Computed values

| crystal | symmetry | system | theory | remark | result | observed |
|---|---|---|---|---|---|---|
| LiW3S6 | P-3m1 | - | PBE+D3(BJ) | - | volume 16 Å³/atom | - |
| hexagonal lanthanum oxysulphide | - | ε$_{biax}$ = -0.75% in the (0001) plane | MACE-MPA-0 (machine-learned potential) | - | lowest optical phonon at the zone centre (negative if imaginary) 87.45 cm⁻¹ | - |
| InGaPSb | R3m | ε_[11-20] = +1.5%, uniaxial | DFT (PBEsol) | - | lattice constant a 4.206 Å; lattice constant c 21.08 Å; density 5.147 g/cm³; mean distance to the nearest neighbour 2.547 Å; shortest distance from Ga to its first shell of neighbours 2.503 Å; longest distance from Ga to its first shell of neighbours 2.648 Å | - |
| intermetallic CdIn | Pm-3m | - | LAK | doubtful: it includes the strain energy of another functional's geometry | energy relative to the Cmmm structure 37.91 meV/atom | - |
| Tl$_3$Ga$_3$Se$_4$Te$_2$ | - | two-dimensional crystal | DFT-LDA | doubtful | electron affinity 4.9 eV | - |
| face-centered cubic palladium | - | - | DFT (r2SCAN) | - | elastic constant C44 64.81 GPa | C44 = 71.73 GPa (single crystal, 300 K) |
| Ba2Al4AsP3 | P21 | -1% uniaxial strain along [100] | hybrid DFT (HSE06) | - | calculated smallest direct gap 1.661 eV | - |
| ferruccite (NaBF4) | Cmcm | - | DFT (r2SCAN) | without LO-TO splitting | top optical phonon 1104 cm-1 | - |
| InScMn$_2$O$_6$ (indium scandium manganese oxide) | P-3m1 | ferromagnetic configuration | DFT (r2SCAN) | - | density of states within about 0.2 eV of the Fermi level 0.100 states/eV per atom; spin polarisation near the Fermi level 99.69 %; largest spin moment on one atom 3.724 μB | - |
| In$_2$GaP$_2$As | P3m1 | - | MACE-MPA-0 (machine-learned potential) | - | elastic constant C44 23.76 GPa; Poisson's ratio (Hill average) 0.311; Vickers hardness (empirical estimate) 4.100 GPa; longitudinal speed of sound in a polycrystal 4.595 km/s; transverse speed of sound in a polycrystal 2.406 km/s; elastic Debye temperature 271.4 K | - |
| Zn$_5$STe$_4$ | R3m | - | Stillinger-Weber (force field) | without LO-TO splitting | top optical phonon 399 cm-1 | - |
| CuCrTiS$_4$ (copper chromium titanium sulfide) | Imma | ε$_{biax}$ = +1% in the (100) plane | DFT (PBEsol) | - | volume 17 Å³/atom | - |
| WSnS4 | P-3m1 | - | PBE+D3(BJ) | - | volume 20 Å³/atom | - |
| K$_2$TaNbO$_6$ (potassium tantalum niobium oxide) | R3m | ε$_{biax}$ = -3% in the (11-20) plane | DFT (r2SCAN) | - | volume 12 Å³/atom | - |
| MgZn$_3$O$_4$ (magnesium zinc oxide) | Pmm2 | ε$_{biax}$ = -0.75% in the (001) plane | BLYP+D3 | - | energy relative to the unstrained cell 0.256 meV/atom; mean in-plane stress, positive in tension -0.435 GPa | - |
| In$_4$Se$_3$S | R3m | ε$_{biax}$ = -2.4% in the (0001) plane | PBE+D3(BJ) | - | lattice constant a 3.927 Å; lattice constant c 49.87 Å; density 5.449 g/cm³; mean distance to the nearest neighbour 2.613 Å; shortest distance from S to its first shell of neighbours 2.546 Å; longest distance from S to its first shell of neighbours 2.546 Å | - |
| magnesium thioaluminate (MgAl$_2$S$_4$) | Fd-3m | ε$_{biax}$ = +0.5% in the (001) plane | DFT (PBEsol) | - | energy relative to the unstrained cell 0.214 meV/atom; mean in-plane stress, positive in tension 0.414 GPa | - |
| intermetallic V$_9$Ga$_8$Al$_4$ | C2/m | - | DFT (PBE) | - | lattice constant a 10.37 Å; lattice constant b 8.072 Å; lattice constant c 8.063 Å; β of the conventional cell 104.9 ° | - |
| In$_2$TeN | Imma | - | DFT (r2SCAN) | - | volume 29 Å³/atom | - |
| yttrium monoaluminate (YAlO$_3$) | R-3c | (0001) plane strained biaxially by +3%, remaining dimensions unchanged | DFT (PBE) | - | energy relative to the unstrained cell 27.23 meV/atom; mean in-plane stress, positive in tension 13.57 GPa | - |
| W3MoS8 | P-6m2 | -3% biaxial strain in the (0001) plane | DFT-LDA | - | energy relative to the unstrained cell 32.44 meV/atom; mean in-plane stress, positive in tension -10.83 GPa | - |
| cadmium(II) chloride (CdCl$_2$) | R-3m | - | PBE+D3(BJ) | - | volume 25 Å³/atom | volume = 24.94 Å³/atom (diffraction) |
| In$_2$BiSbTe$_4$ | C2/m | - | PET-OMat-S (machine-learned potential) | - | energy of formation -0.2 eV/atom | - |
| intermetallic TiAu$_2$ | I4/mmm | (001) plane strained biaxially by +1.6%, remaining dimensions unchanged | DFT-LDA | - | net moment 0.0 μB/atom | - |
| Si$_5$C$_3$Ge$_2$ | Cm | ε_[001] = +1.2%, uniaxial | PBE+D3 | - | density of states within about 0.2 eV of the Fermi level 0.189 states/eV per atom | - |
| spinel tin(IV) nitride | Fd-3m | at 12 GPa | DFT (PBEsol) | doubtful | hole mass (harmonic mean over directions) 0.797 m_e | - |
| TiCl2 | P-3m1 | - | r²SCAN+rVV10 | - | net moment 0.7 μB/atom | - |
| Ge$_2$SSe | Pmn2$_1$ | - | rev-vdW-DF2 | - | energy of formation -0.3 eV/atom | - |
| Mg$_{10}$AlAs (magnesium aluminum arsenide) | Amm2 | - | PBE+D3(BJ) | doubtful: it includes the strain energy of another functional's geometry | energy of formation 0.0 eV/atom | - |
| monoclinic caustic soda | P2$_1$/m | +3% strain along the [010] axis, no transverse cell relaxation | hybrid DFT (HSE06) | - | calculated smallest direct gap 4.750 eV | - |
| intermetallic CuAl$_3$ | R-3m | ε$_{biax}$ = +0.5% in the (11-20) plane | DFT (PBE) | doubtful | mean Fermi velocity 10.23 10⁵ m/s; mean in-plane stress, positive in tension 0.539 GPa | - |
| MoSeTe | P-6m2 | - | PBE+D3(BJ) | doubtful | static permittivity 18 | - |